A-type Gd2O3(0001), 11.7 Å thick / DFT-PBEsol / E_vac − E_VBM 5.9 eV
beta-Y2Si2O7 (C2/m), (110) surface, 5.4 Å film / DFT-PBE / E_vac − E_VBM 6.1 eV
BaSnS2 (P21/c), (010) surface, 11.9 Å film / AM05 / E_vac − E_VBM 3.3 eV
orthorhombic GeSe, 2D slab, layer count 2 / rev-vdW-DF2 / E_vac − E_VBM 4.7 eV [lab value: GeSe (orthorhombic (GeS-type, Pnma)): ionisation energy 5.47 eV (photoemission)]
Cs2SnI6(111) (Fm-3m, no. 225), 7.0 Å thick / DFT-PBEsol / E_vac − E_VBM 5.8 eV [lab value: Cs2SnI6 (Fm-3m): ionisation energy 5.94 eV (powder, 300 K, UPS)]
Bi2Te2Se (R3m, no. 160), 2D slab, 1-layer / DFT (LDA) (remark: doubtful) / E_vac − E_VBM 6.0 eV
GeSc2Te4 (I-4m2), (100) surface, 8.7 Å film / DFT-PBE / E_vac − E_VBM 4.6 eV
zincblende GaN(110), 6.4 Å thick / optB86b-vdW / E_vac − E_VBM 6.0 eV [lab value: GaN (P63mc): ionisation energy 7.5 eV (p-type; sum of electron affinity and band gap)]
high-temperature clinoenstatite (MgSiO3), (001) surface plane, 4.9 Å thick / r2SCAN+rVV10 / E_vac − E_VBM 6.0 eV
beta-Ge3N4 (P63/m), (0001) surface, 4.6 Å film / DFT-PBEsol / E_vac − E_VBM 6.1 eV
GaAlAs2 (P3m1), (11-20) surface, 4.0 Å film / DFT-PBEsol / E_vac − E_VBM 5.6 eV
Sc2InN3(10-10) (P-3m1, no. 164), 11.1 Å thick / DFT-PBEsol / E_vac − E_VBM 3.7 eV
RbCuTe(100) (P4/nmm, no. 129), 11.8 Å thick / DFT-PBE / E_vac − E_VBM 2.8 eV
PbHgS2(11-20) (R3m, no. 160), 6.1 Å thick / DFT-PBEsol / E_vac − E_VBM 5.4 eV
SnGeN2(010) (Ima2, no. 46), 11.7 Å thick / DFT-HSE06 / E_vac − E_VBM 4.8 eV
Sn3S2Se4 (Cm, no. 8), 2D slab, 1-layer / PBE+D3(BJ) (remark: doubtful) / E_vac − E_VBM 5.9 eV
MoSeTe (P63mc), sheet, 1 layer / rev-vdW-DF2 (remark: doubtful) / E_vac − E_VBM 5.0 eV
rhombohedral WS2, 2D slab, layer count 2 / revTPSS (remark: doubtful) / E_vac − E_VBM 5.4 eV [lab value: WS2 (R3m): ionisation energy 5.74 eV (film, 1 layer)]
Ge2SiC(11-20) (P3m1, no. 156), 8.8 Å thick / DFT-r2SCAN / E_vac − E_VBM 4.6 eV
CdI2-type MgBr2 (P-3m1), sheet, 4 layers / PBE+D3(BJ) / E_vac − E_VBM 7.3 eV
Cd2Hg2SeTe3 (R3m), (11-20) surface, 11.6 Å film / DFT-r2SCAN / E_vac − E_VBM 5.4 eV
W2MoS4Se2, 2D slab / DFT-PBEsol / E_vac − E_VBM 5.6 eV
GeSi5(11-20) (P3m1, no. 156), slab thickness 3.9 Å, H-passivated / DFT-PBE / E_vac − E_VBM 5.1 eV
HfTe2(001) (Fd-3m, no. 227), 8.4 Å thick / DFT-r2SCAN / E_vac − E_VBM 5.2 eV
α-As, 2D slab, layer count 2 / DFT-HSE06 / E_vac − E_VBM 4.5 eV
In4AlAs2Sb3(010) (Cm, no. 8), 4.5 Å thick / DFT-HSE06 / E_vac − E_VBM 5.4 eV
In2AlAsSb2(11-20) (P3m1, no. 156), 4.5 Å thick / DFT-PBE / E_vac − E_VBM 5.0 eV
CsMgCl3(10-10) (P6_3/mmc, no. 194), 12.5 Å thick / DFT-PBEsol / E_vac − E_VBM 6.2 eV
Ni2O3(0001) (R-3c, no. 167), 6.6 Å thick / DFT-PBE / E_vac − E_VBM 5.3 eV
HfO2(100) (P4_2/nmc, no. 137), 5.3 Å thick / DFT (LDA) / E_vac − E_VBM 4.8 eV
HfTiO4 (Pmma), (100) surface, 5.8 Å film / DFT-PBE / E_vac − E_VBM 6.3 eV
HfPtS4 (P2/m, no. 10), 2D slab, 1-layer / DFT (LDA) (remark: doubtful: the cell's symmetry or starting geometry may have kept it from a lower structure) / E_vac − E_VBM 6.3 eV